Simulation summary

MACE-MPA-0 (machine-learned potential) run on Fe4Co3Pd in P4/mmm (remark: without LO-TO splitting) finished: highest-frequency Γ mode without LO–TO splitting = 255 cm⁻¹
SevenNet-l3i5 (machine-learned potential) run on SnSi5C6 in Cm (remark: without LO-TO splitting) finished: highest-frequency Γ mode without LO–TO splitting = 782 cm⁻¹
LDA run on TaS2, two-dimensional structure (remark: without LO-TO splitting) finished: highest-frequency Γ mode without LO–TO splitting = 398 cm⁻¹
MACE-MPA-0 (machine-learned potential) run on RhAl4 in R-3m (remark: without LO-TO splitting) finished: highest-frequency Γ mode without LO–TO splitting = 282 cm⁻¹
PBE run on PbZrO3 in P4mm (remark: without LO-TO splitting) finished: highest-frequency Γ mode without LO–TO splitting = 537 cm⁻¹
PET-OMat-S (machine-learned potential) run on ordered Mg0.75Zn0.25O in Pm-3m, +2% (001) biaxial strain (remark: without LO-TO splitting) finished: highest-frequency Γ mode without LO–TO splitting = 525 cm⁻¹
PET-OMat-S (machine-learned potential) run on In2GaAs3 in I-4m2, -2.4% biaxial strain in the (001) plane (remark: without LO-TO splitting) finished: highest-frequency Γ mode without LO–TO splitting = 239 cm⁻¹
PBEsol run on stannite CuZn2GaS4, [001] axis strained uniaxially by +2% (remark: without LO-TO splitting) finished: highest-frequency Γ mode without LO–TO splitting = 351 cm⁻¹
MACE-MPA-0 (machine-learned potential) run on Zn2BiBr in R-3m (remark: doubtful: it relaxed to a cell whose proportions differ from the given one's by over 8%; without LO-TO splitting) finished: highest-frequency Γ mode without LO–TO splitting = 129 cm⁻¹
GFN1-xTB (tight binding) run on wurtzite InN in P63mc, +3% biaxial strain in the (0001) plane (remark: without LO-TO splitting) finished: highest-frequency Γ mode without LO–TO splitting = 413 cm⁻¹ [experiment: InN (F-43m): highest zone-centre phonon = 457 cm⁻¹ (film, Raman scattering)]
PBE run on Ag2SnF6 in P-31m (remark: without LO-TO splitting) finished: highest-frequency Γ mode without LO–TO splitting = 510 cm⁻¹
PBE+D3(BJ) run on B2 CaTl, +1.12% [001]/[110] shear strain (remark: without LO-TO splitting) finished: highest-frequency Γ mode without LO–TO splitting = 141 cm⁻¹
Tersoff (force field) run on ordered Si0.5Ge0.5 in R-3m, +2% (0001) biaxial strain, out-of-plane dimension fixed (remark: without LO-TO splitting) finished: highest-frequency Γ mode without LO–TO splitting = 474 cm⁻¹ [experiment: Si0.5Ge0.5 (diamond-type random alloy, Fd-3m): highest zone-centre phonon = 490 cm⁻¹ (film, 300 K, Raman scattering)]
LDA run on TaVC2 in P6_3mc (remark: without LO-TO splitting) finished: highest-frequency Γ mode without LO–TO splitting = 703 cm⁻¹
PBE+D3(BJ) run on TiSnS4 in P-3m1, +1.6% (0001) biaxial strain, out-of-plane dimension fixed (remark: without LO-TO splitting) finished: highest-frequency Γ mode without LO–TO splitting = 361 cm⁻¹
PET-OMAD-S+D3(BJ) (machine-learned potential) run on ordered In0.5Ga0.5S in P-6m2 (remark: without LO-TO splitting) finished: highest-frequency Γ mode without LO–TO splitting = 337 cm⁻¹
SevenNet-l3i5 (machine-learned potential) run on AgNbO2S in Ima2 (remark: without LO-TO splitting) finished: highest-frequency Γ mode without LO–TO splitting = 807 cm⁻¹
PBEsol run on MoN2 in P6_3/mmc (remark: without LO-TO splitting) finished: highest-frequency Γ mode without LO–TO splitting = 1138 cm⁻¹
PET-OMat-S (machine-learned potential) run on GaB2N2P in P3m1, pressurized to 10 GPa (remark: without LO-TO splitting) finished: highest-frequency Γ mode without LO–TO splitting = 1116 cm⁻¹
PET-OMat-S (machine-learned potential) run on HfSiSe in P4/nmm, +2% (001) biaxial strain (remark: without LO-TO splitting) finished: highest-frequency Γ mode without LO–TO splitting = 323 cm⁻¹
PBE run on LiGa2 in Fm-3m (remark: without LO-TO splitting) finished: highest-frequency Γ mode without LO–TO splitting = 395 cm⁻¹
r²SCAN run on K2NaAlF6 in Fm-3m, -2% biaxial strain in the (111) plane (remark: without LO-TO splitting) finished: highest-frequency Γ mode without LO–TO splitting = 608 cm⁻¹ [experiment: unstrained K2NaAlF6 (Fm-3m): highest zone-centre phonon = 590 cm⁻¹ (infrared band)]
PBE run on InAlSe3 in R32 (remark: without LO-TO splitting) finished: highest-frequency Γ mode without LO–TO splitting = 276 cm⁻¹
MACE-MPA-0 (machine-learned potential) run on Sr2RuHfO6 in I4/m (remark: without LO-TO splitting) finished: highest-frequency Γ mode without LO–TO splitting = 730 cm⁻¹